First-principles data

rhombohedral ZrSi4C5 (R3m) was studied in PBE, where its energy of formation equals -0.12 eV/atom.
Within optB88-vdW, 1T-PtSe2 (P-3m1) ((0001) in-plane biaxial strain of -1.5%) (remark: doubtful: it relaxed to a cell whose proportions differ from the given one's by over 8%) is found to have a volume of 21.9 Å³/atom. In the lab, unstrained PtSe2 (P-3m1) shows a volume of 20.18 Å³/atom (diffraction).
A two-dimensional (2D) nanosheet of Ga2SeS was studied in HSE06@PBE (remark: doubtful), where its ionization energy equals 6.67 eV.
Within AM05, Sc2InAlN4 (Cm) is found to have an energy of formation of -1.33 eV/atom.